Computed values

The (11-20) facet of ordered Sc0.5In0.5N [R-3m] (14.8 Å film) was studied in HSE, where its computed smallest direct gap equals 1.458 eV.
ZrHf2CN2 [P-3m1] was studied in MACE-MPA-0 (machine-learned potential), where its formation energy equals -1.56 eV per atom.
Within HSE, the (0 0 1) facet of reidite (zirconium orthosilicate) (13.3 Å film) is found to have an E_vac − E_CBM of 2.85 eV.
FeRu intermetallic [P4/mmm] was studied in GGA-PBEsol (remark: doubtful), where its V/N equals 11.7 Å³ per atom.
When undoped MgLiP (cubic MgAgAs type (C1b, half-Heusler), F-43m) is measured, the band gap is 2.3 eV (powder, 300 K, UV-Vis diffuse reflectance). Within r²SCAN, a Se dopant on a P site (Se_P) in half-Heusler MgLiP (1 in 16) is found to have a computed widest gap in the density of states around EF of 1.772 eV and a computed HOMO-LUMO gap of 0.000 eV.
A neutral Zn vacancy (site 2 of 3) in BeZn3S4 [R3m] (32-atom cell, from the pure elements) was studied in r²SCAN, where its formation energy E_f equals 4.41 eV.
Within HSE, the (0 0 1) facet of PtSnSe (platinum tin selenide) [P213] (12.7 Å film) is found to have an E_vac − E_CBM of 4.60 eV.
Within GGA-PBE, a Cl dopant on an O site (Cl_O) (site 2 of 2) in BaSr2Ti3O9 (barium strontium titanium oxide) [P-3m1] (1 in 18) is found to have a substitution energy E_sub of 3.05 eV.
Within SCAN, Li2F (lithium fluoride) [P-3m1] is found to have a density of electronic states g(E) within roughly 0.4 eV on either side of the Fermi level of 0.120 states/eV per atom.
Within GGA-PBE, the (10-10) facet of 2H-AlAuO2 [P63/mmc] (5.1 Å film) is found to have an E_vac − E_CBM of 4.46 eV.
Ga substituting for Zn in ZnCl2 [P42/nmc] (1 in 8) was studied in PBE+D3(BJ) (remark: doubtful: the moment doesn't fit the electron count, so bands are partly filled on this k-mesh), where its net spin magnetic moment per cell equals 0.778 μB and its maximum spin magnetic moment on a single atom equals 0.231 μB.
Within r²SCAN, CaCuP (calcium copper phosphide) [P63/mmc] is found to have a density of electronic states g(E) within roughly 0.2 eV on either side of the Fermi level of 0.106 states/eV per atom.
In the lab, undoped LiGaO2 (Pna21) shows a band gap of 5.2 eV. Within PBE+D3(BJ), neutral H at an interstitial site (H_i) in alpha-lithium gallium oxide [R-3m] (28-atom cell) is found to have a computed widest gap in the density of states around EF of 4.094 eV and a computed HOMO-LUMO gap of 0.000 eV.
Within GGA-PBE, the (110) surface of SrHfZn2 [P4/mmm] (4.9 Å film) is found to have a γ_surf of 0.80 J/m².
The (0 1 0) facet of IrPtSi2 (iridium platinum silicide) [P21/m] (8.9 Å film) was studied in GGA-PBE, where its WF equals 4.84 eV.
ordered Ga0.5Al0.5Sb0.5As0.5 [Cm] was studied in SevenNet-0+D3(BJ) (machine-learned potential), where its V/N equals 25.6 Å³ per atom.